DFT results

CaMgAu4 (space group F-43m) was studied in HSE, where its calculated band gap equals 0.00 eV. Within GGA-PBEsol, InAl3PAs3 (space group Pmm2) (-1.6% uniaxial strain along [001]) is found to have a calculated band gap of 1.20 eV. Within HSE, MgZrCoIn (space group P4222) is found to have a calculated band gap of 0.00 eV. Within HSE, KAg2AsCl6 (space group R-3) is found to have a calculated band gap of 4.20 eV. Within DD-RSH-CAM, CH5NO2 (space group Pc) (at 4 gigapascals) is found to have a calculated band gap of 9.14 eV. Within HSE, silver indium diselenide (space group P42/m) (under uniaxial strain of -1% in the [100] direction) is found to have a calculated band gap of 3.19 eV. In experiments on unstrained AgInSe2 (chalcopyrite, I-42d), the band gap is 1.24 eV. Within GW (G₀W₀@HSE06), Mn3As2O8 (space group P-1) (remark: not the ground state) is found to have a calculated band gap of 3.97 eV. Within HSE06+D3(BJ), C16H4Cl4N4 (space group P-1) (biaxial ε∥ = -0.5%, (001) plane) is found to have a calculated band gap of 2.33 eV. Mn4FeIr3 (space group I4/mmm) was studied in LDA, where its calculated band gap equals 0.00 eV. indium monosulfide (space group I4/mmm) (at 1 gigapascals) was studied in HSE, where its calculated band gap equals 0.68 eV. Experimentally, InS (Pnnm) at ambient pressure has a band gap of 1.9 eV (single crystal, 300 K, optical measurements). YScGaN3 (space group Imm2) was studied in HSE, where its calculated band gap equals 2.01 eV. Within HSE, SrPbH6 (space group R-3) (remark: doubtful) is found to have a calculated band gap of 0.26 eV. Within GGA-PBEsol, HfPtNi2Al4 (space group R3m) is found to have a calculated band gap of 0.00 eV. Mg2AlVO6 (space group R3) was studied in evGW0@r2SCAN, where its calculated band gap equals 4.65 eV. CdAsP (space group C2) (at 0.5 GPa) was studied in SCAN+rVV10, where its calculated band gap equals 0.00 eV. Within r2SCAN+rVV10, ordered Nb0.25Ta0.75B (space group Pmm2) is found to have a calculated band gap of 0.00 eV. La2STeH2 (space group P-3m1) (under uniaxial strain of +1% in the [1-100] direction) was studied in DD-RSH-CAM, where its calculated band gap equals 2.59 eV. Mn2Fe4CoNi5 (space group Pmm2) (uniaxially strained by +1% along [010], zero transverse strain) was studied in HSE, where its calculated band gap equals 0.00 eV. Li2InGaSe4 (space group I-42m) was studied in optB88-vdW, where its calculated band gap equals 0.85 eV. Ga4AlB3N8 (space group Pmm2) was studied in HSE, where its calculated band gap equals 4.12 eV. Nb6Cr5Ni (space group Immm) was studied in HISS, where its calculated band gap equals 0.00 eV. Within AM05, Zr3Ta5N6 (space group C2/m) (same cell size and shape as Ta5Nb3N6) is found to have a calculated band gap of 0.00 eV. Within HSE, V3Pd2Pt (space group P4/mmm) is found to have a calculated band gap of 0.00 eV. Within GW (G₀W₀@PBE), selenium (space group C2221) (uniaxially strained by +1% along [100], zero transverse strain) is found to have a calculated band gap of 1.49 eV. In the lab, unstrained Se (P3121) shows a band gap of 1.8 eV (0 K).